Simulation summary

compound; symmetry; system; experiment; theory; result
tetragonal Mo1 Si2 V5; #115; substitutional titanium impurity at the vanadium site (site 1 of 2), substitution level 1/20; -; SevenNet-l3i5 (machine-learned potential); ΔE_sub -0.42 eV
orthorhombic Ba1 In1 P1(100) slab; #62; 15.2 Å thick; -; PBEsol; workfunction 3.56 eV
rutile TiO2; #136; -; volume = 10.41 Å³/atom (diffraction); HSE06; volume 10.3 Å^3/atom
CaMg5As4; P-3m1; In substituting for Mg (site 1 of 3), 1 in 35; -; r2SCAN; ΔE_sub 1.75 eV